r2SCAN+U gives CuPd4O5 [P4_2/m] a volume per atom of 12 A^3/atom.
r2SCAN+rVV10 gives HgGa4As4Te [P1] a volume per atom of 25 A^3/atom.
DFT-r2SCAN gives Th2Pa2O9 [P-3m1] a volume per atom of 14 A^3/atom.
DFT-r2SCAN predicts that CrO2 [Pnma] has a volume per atom of 10 A^3/atom. As measured, CrO2 (P42/mnm) has a volume of 9.50 Å³/atom (diffraction).
DFT-r2SCAN gives LaHg2 [P6/mmm] a volume per atom of 27 A^3/atom. Experiment gives LaHg2 (P6/mmm) a volume of 25.83 Å³/atom (diffraction).
r2SCAN+rVV10 predicts that Ca6As2Se3 [C2/m] has a volume per atom of 29 A^3/atom.
r2SCAN+U gives Ni3O4 [C2/m] a volume per atom of 10 A^3/atom.
DFT-r2SCAN gives SrLaTiN3 [C2/c] a volume per atom of 16 A^3/atom.
r2SCAN+rVV10 gives Zn4Se3S [P-43m] a volume per atom of 22 A^3/atom.
DFT-r2SCAN predicts that TlGeTaO5 [Pna21] has a volume per atom of 16 A^3/atom.
DFT-r2SCAN predicts that LaTaO4 [Pna2_1] has a volume per atom of 14 A^3/atom. Measurements on LaTaO4 (Cmc21) find a volume of 13.61 Å³/atom (diffraction).
DFT-r2SCAN predicts that TiVAl4B12 [P6mm] has a volume per atom of 8 A^3/atom.
r2SCAN+rVV10 gives β-brass (CuZn) [Pm-3m] a volume per atom of 12 A^3/atom. As measured, CuZn (Pm-3m) has a volume of 12.77 Å³/atom (diffraction).
DFT-r2SCAN predicts that InN [Pbam] has a volume per atom of 16 A^3/atom. As measured, InN (P63mc) has a volume of 15.39 Å³/atom (diffraction).
DFT-r2SCAN predicts that BeB2O4 [Pna21] has a volume per atom of 7 A^3/atom.
HSEsol predicts that Cd2ZnGaSi2As5S [P1] has a volume per atom of 23 A^3/atom.
r2SCAN+rVV10 predicts that Ag7Cd3Ga9Te20 [R3] has a volume per atom of 30 A^3/atom.
DFT-r2SCAN predicts that NiAs-type VTe has a volume per atom of 23 A^3/atom. When VTe (P63/mmc) is measured, the volume is 20.61 Å³/atom (diffraction).
DFT-r2SCAN predicts that ScBi2 [P4/nmm] has a volume per atom of 28 A^3/atom.
DFT-r2SCAN gives cation-ordered wurtzite Zn3WN4 a volume per atom of 12 A^3/atom.
r2SCAN+rVV10 gives ZnIn [R-3m] a volume per atom of 20 A^3/atom.
DFT-r2SCAN predicts that MgTaN2 [R-3m] has a volume per atom of 10 A^3/atom.
DFT-r2SCAN gives TiV7 [Im-3m] a volume per atom of 14 A^3/atom.
r2SCAN+U predicts that MgWO4 [P-1] has a volume per atom of 13 A^3/atom. In the lab, MgWO4 (P2/c) shows a volume of 11.00 Å³/atom (diffraction).